First-principles data

| crystal | space group | case | measured | theory | result |
|---|---|---|---|---|---|
| monoclinic Hf₃OZr | C2/m, #12 | - | - | DFT-r2SCAN | density 11.54 g/cm3; decomposition energy ΔE_d (compound minus competing phases) 23 meV per atom; atomisation energy per atom 6.70 eV atom⁻¹; DOS at the Fermi level 0.48 per eV per atom |
| trigonal Bi₄GeSe₇ | P3̄m1, #164 | interstitial bromine atom | - | the study of a defect (r2SCAN+rVV10, against HSE06's band edges) | defect formation energy at mid-gap under the most favorable growth conditions 2.06 eV; formation energy of the interstitial with the Fermi level at midgap, referenced to the pure element 0.98 eV |
| HgGa4Sb4Te | Cm | - | - | DFT-HSE06 | computed minimum direct band gap 0.62 eV |
| cubic silver tetracyanoborate (AgBC₄N₄) | P4̄3m, #215 | - | density = 1.964 g/cm³ (cubic, X-ray density) | DFT-r2SCAN | density 1.95 g/cm3; decomposition energy ΔE_d (compound minus competing phases) 585 meV per atom; atomisation energy per atom 5.56 eV atom⁻¹ |
| tetragonal FeGa₈Sc₂(001) slab | P4/mmm, #123 | - | - | DFT-r2SCAN | surface energy 1.14 J m⁻² |
| LuThNi10 | Pmmm | - | - | DFT-r2SCAN | volume 13.3 Å³/atom |
| cubic ErInNi₄ | F4̄3m, #216 | - | - | DFT-r2SCAN | G-modulus 63 GPa; Young's modulus 165 GPa |
| Mg3ZnSe4 | P-43m | Zn on Se's site | - | the study of a defect in DD-RSH-CAM (with r2SCAN+rVV10's lattice and size correction) | DD-RSH-CAM donor ionization energy 1.14 eV; E_A − E_VBM of the defect (DD-RSH-CAM) 3.84 eV; min(E_T − E_V, E_C − E_T) for the deepest defect level in DD-RSH-CAM 1.50 eV |
| tetragonal As₁₆Be₇NiSn₈ | I4̄, #82 | - | - | DFT-r2SCAN | max. atomic moment 0.84 μ_B; saturation magnetization 0.00 T; energy change from FM to the most stable non-FM ordering -95 meV per magnetic atom |
| cubic ordered Mg₀.₇₅Hg₀.₂₅S | P4̄3m, #215 | neutral mercury vacancy | - | DFT-r2SCAN | change in total supercell magnetisation on introducing a vacancy 2 μ_B |
| triclinic CuLi₁₆S₃₂Tl₁₅Zn₁₆ | P1, #1 | ISPIN = 1 | - | r2SCANh | computed band-gap energy 2.73 eV |
| hexagonal Al₂MnSi(202̄3) slab | P6₃/mmc, #194 | - | - | DFT-r2SCAN | surface energy 1.56 J m⁻² |
| monoclinic Ag₂CdS₃SeSn | Cm, #8 | - | - | an optimally tuned hybrid (PBE-based) | tuned percentage of short-range HF exchange 27.1 %; Wannier function spread (tuning orbital) 2.07 Å² |
| rhombohedral CaMgS₂ | R3̄m, #166 | - | - | G0W0 with the Bethe-Salpeter equation (from r2SCAN) | lowest G₀W₀-BSE excitation energy at Q = 0 5.27 eV; computed exciton binding energy included in the optical gap 0.27 eV |
| monoclinic B₄Mo₂TaV | Cm, #8 | - | - | DFT-r2SCAN | magnetic moment 0.00 Bohr magnetons per atom |
| orthorhombic CuHo₂S | Cmcm, #63 | - | - | DFT-r2SCAN | density 8.46 g/cm3; decomposition energy ΔE_d (compound minus competing phases) -15 meV per atom; DOS at the Fermi level 0.46 per eV per atom |
| trigonal AlCNSi | P3m1, #156 | - | - | DFT-r2SCAN | ΔE_f -0.93 eV atom⁻¹ |
| rhombohedral C₂TaZr | R3̄m, #166 | - | - | DFT-r2SCAN | bulk modulus B_0 284 GPa |
| trigonal Ga₂Mg₂S₄Se | P3̄m1, #164 | - | - | DFT-HSE06 | computed band-gap energy 1.34 eV |
| monoclinic Ge₁₆Hf₁₅Mg | Cm, #8 | - | - | DFT-r2SCAN | computed band-gap energy 0.00 eV |
| 2H-LaBr2 | P63/mmc | - | volume = 33.71 Å³/atom (diffraction) | r2SCAN+rVV10 | volume 33.5 Å³/atom |
| monoclinic MgTe₃Zn₂ | Cc, #9 | - | - | DFT-HSE06 | computed band-gap energy 2.48 eV |
| Cu2Ga2SeS3 | C2 | - | - | DFT-r2SCAN | interband spacing to the next-higher band at the electron band edge 1.22 eV; smallest energy separation to the next band among states near the valence band maximum 0.07 eV; minimum eigenvalue of the hole effective-mass tensor 0.43 mₑ; maximum eigenvalue of the hole effective-mass tensor 1.70 mₑ; magnitude of the exchange splitting of the valence band edge 0.00 eV; splitting between the top two valence bands at the VBM 0.12 eV |
| triclinic Ag₈BGa₇S₈Se₈ | P1, #1 | - | - | r2SCANh | magnetic moment 0.00 Bohr magnetons per atom |